crystal & space group & system & functional & remark & result & observed \\
\hline
orthorhombic CaCuOS & Pmmm, No. 47 & - & SCAN & - & Fermi-surface average of v$_F$ 7.026 10⁵ m/s & - \\
orthorhombic vanadium molybdenum ruthenium silicide V$_2$MoRu$_3$Si$_3$ & Amm2, No. 38 & - & PBEsol & - & enthalpy of formation -0.46 eV atom⁻¹ & - \\
PbSb2O6-type SrSb2O6 & P-31m & -1.5% biaxial strain in the (0001) plane & PBE & - & strain energy per atom 6.035 meV atom⁻¹; mean in-plane stress σ$_∥$ (positive = tensile) -4.133 GPa & - \\
rhombohedral Fe$_4$GeSi$_3$ & R3, No. 146 & - & PBE & - & Fermi-level density of states 0.934 states/eV per atom; largest on-site spin moment 1.027 μB & - \\
orthorhombic TiF$_2$Cl$_2$ & Cmmm, No. 65 & biaxial ε$_∥$ = +1%, (010) plane & rev-vdW-DF2 & doubtful & conduction-band effective mass 1.52 m0 & - \\
hexagonal Ti$_2$Ru$_2$AsP & P$\bar{6}$, No. 174 & - & MACE-MPA-0 (machine-learned potential) & - & elastic modulus C$_{44}$ 73.54 GPa & - \\
cubic barium strontium titanium oxide BaSrTi$_2$O$_6$ & Fm$\bar{3}$m, No. 225 & uniaxial strain ∥ [111]: +3% & CHGNet 0.3.0 (machine-learned potential) & without LO-TO splitting & top zone-centre optical mode 744 cm⁻¹ & - \\
rhombohedral CdMg$_3$SSe$_3$ & R3m, No. 160 & - & GLLB-SC & - & hole eff. mass (directional harmonic avg.) 0.570 m0 & - \\
trigonal GeSi$_3$O$_8$ & P3, No. 143 & biaxial ε$_∥$ = -0.5%, (0001) plane & PBE & - & atomic volume 16.5 Å^3/atom & - \\
Pb2TiRuO6 & Pmm2 & - & HSE06 & - & largest on-site spin moment 1.108 μB & - \\
TaWS2Se2 & P3m1 & -0.75% uniaxial strain along [11-20] & PBE+D3(BJ) & - & atomic volume 19.2 Å^3/atom & - \\
tungsten tantalum sulfide WTaS$_4$ & - & isolated sheet & PBEsol & doubtful: it includes the strain energy of another functional's geometry & enthalpy of formation -0.99 eV atom⁻¹ & - \\
orthorhombic sodium scandium hafnium oxide NaScHf$_2$O$_6$ & Pmm2, No. 25 & at a pressure of 3 GPa & PBEsol & doubtful & hole eff. mass (directional harmonic avg.) 1.797 m0 & - \\
anatase TiO2 & I41/amd & -0.75% uniaxial strain along [001] & GW (G0W0 from PBEsol) & - & computed minimum direct band gap 3.946 eV & unstrained TiO2 (anatase, I41/amd): smallest direct gap 3.5 eV \\
alpha-Si$_3$N$_4$ & P31c, No. 159 & biaxial ε$_∥$ = +0.5%, (0001) plane & PBEsol & - & atomic volume 10.6 Å^3/atom & unstrained Si3N4 (P31c): volume 10.49 Å³/atom (diffraction) \\
orthorhombic niobium tungsten molybdenum sulfide NbWMo$_2$S$_8$ & Pmm2, No. 25 & at a pressure of 6 GPa & GFN1-xTB (tight binding) & - & atomic volume 15.7 Å^3/atom & - \\